Computed values

| compound | space group | system | method | remark | magnetic moment [μB per atom] | expt. |
|---|---|---|---|---|---|---|
| MoCo3Si2 | P4/mmm | on the lattice of MoRu3Si2 | DFT-r2SCAN | - | 0.5 | - |
| Er2CF2 | P-3m1 | - | DFT (LDA) | - | 1.2 | - |
| Fe5Co4Ni | P4/m | +4.5% shear strain between [100] and [001] | DFT-PBEsol | - | 2.1 | unstrained Fe5Co4Ni (alloy, Im-3m): saturation moment per atom = 2.126 μB (300 K, VSM saturation at room temperature) |
| VFeCoAg | Pmmm | - | MVS | doubtful | 0.3 | - |
| Pt$_{6}$Mn$_{5}$Fe | C2/m | - | HSEsol | not the ground state | 2.2 | - |
| Fe2CoMn3 | P2/m | -1.5% biaxial strain in the (010) plane, other dimensions held | DFT-r2SCAN | doubtful | 0.0 | - |
| CoIr$_{2}$Pd$_{3}$ | R32 | on the lattice of CoNi2Pd3 | DFT-PBEsol | - | 0.3 | - |
| Ti$_{2}$Mo$_{5}$Co | Pmmm | +1% uniaxial strain along [100] | DFT-PBEsol | - | 0.1 | - |
| Pd$_{4}$CoNi$_{4}$ | I4/mmm | - | DFT-PBEsol | - | 0.7 | - |
| VNiBi | P6$_{3}$/mmc | - | optB88-vdW | not the ground state | 0.4 | - |
| Rh$_{2}$Co$_{3}$ | I4/mmm | - | vdW-DF-cx | - | 1.0 | - |
| Fe3Co2Ni7 | C2 | +2% biaxial strain in the (001) plane | DFT (LDA) | - | 1.3 | - |